{"formula": "ordered SiTe1.5S0.5", "sg": "Cm, #8", "xc": "GW (G0W0 from r2SCAN)", "calculated Eg (direct) [eV]": 2.03, "Z factor at the valence band edge": 0.76, "quasiparticle weight at the conduction band minimum": 0.78, "calculated electronic band gap Eg with SOC included [eV]": 1.93, "calculated minimum direct band gap with spin-orbit coupling [eV]": 2.05}
{"formula": "samarium nickel bromide (Sm6NiBr10)", "sg": "P-1, #2", "xc": "HSE06 hybrid DFT", "remark": "4f levels left out", "calculated Eg (direct) [eV]": 0.70}
{"formula": "rubidium copper selenide (RbCu3Se2)", "sg": "P-3m1, #164", "xc": "HSE06 hybrid DFT", "calculated Eg (direct) [eV]": 2.56, "calculated electronic band gap Eg with SOC included [eV]": 2.24}
{"formula": "rubidium cadmium plutonium sulfide (RbCdPuS3)", "sg": "P21/m, #11", "xc": "r2SCAN+rVV10", "calculated Eg (direct) [eV]": 0.63, "calculated electronic band gap Eg with SOC included [eV]": 0.57}
{"formula": "Ba2As2O7", "sg": "P-1, #2", "xc": "HSE06 hybrid DFT", "calculated Eg (direct) [eV]": 5.61, "calculated electronic band gap Eg with SOC included [eV]": 5.59}
{"formula": "CdP2", "sg": "Pna21", "xc": "HSE06 hybrid DFT", "calculated Eg (direct) [eV]": 2.43, "calculated electronic band gap Eg with SOC included [eV]": 2.10, "measured": "CdP2 (P43212): band gap 2.02 eV (single crystal, 293 K)"}
{"formula": "RuBrF3", "sg": "Cmmm, #65", "xc": "HSE06 hybrid DFT", "calculated Eg (direct) [eV]": 2.73}
{"formula": "lithium manganese tin chloride (Li2MnSnCl8)", "sg": "P2/m, #10", "xc": "HSE06 hybrid DFT", "calculated Eg (direct) [eV]": 2.73, "calculated electronic band gap Eg with SOC included [eV]": 2.68}
{"formula": "C5H5F3N2O3", "sg": "P21/c, #14", "xc": "HSE06 hybrid DFT", "calculated Eg (direct) [eV]": 4.55, "calculated electronic band gap Eg with SOC included [eV]": 4.53}
{"formula": "CsLi2ICl2", "sg": "P21/m, #11", "xc": "HSE06 hybrid DFT", "calculated Eg (direct) [eV]": 5.98, "calculated electronic band gap Eg with SOC included [eV]": 5.76, "calculated minimum direct band gap with spin-orbit coupling [eV]": 5.76}
{"formula": "Gd4Si2O7S3", "sg": "I41/amd, #141", "xc": "HSE06 hybrid DFT", "calculated Eg (direct) [eV]": 3.39}
{"formula": "RhSbBr6", "sg": "C2, #5", "xc": "r2SCAN+rVV10", "calculated Eg (direct) [eV]": 1.26, "calculated electronic band gap Eg with SOC included [eV]": 1.01}